Calculated properties

Formula; Space group; System; expt.; Method; Result
B2 RuZr; Pm-3m; 3 GPa; RuZr (Pm-3m) at ambient pressure: a = 3.253 Å (diffraction); DFT (PBE); "cell length a 3.248 angstrom; volumetric mass density 9.318 g cm⁻³; average nearest-neighbor distance 2.813 angstrom; shortest Zr nearest-neighbour distance 2.813 angstrom; distance from Zr to its farthest first-shell neighbor 2.813 angstrom; volume change -1.567 %"
Au6Ni7Ge2; Fd-3m; -; -; DFT (PBE); mean atomic volume 14.6 Å^3/atom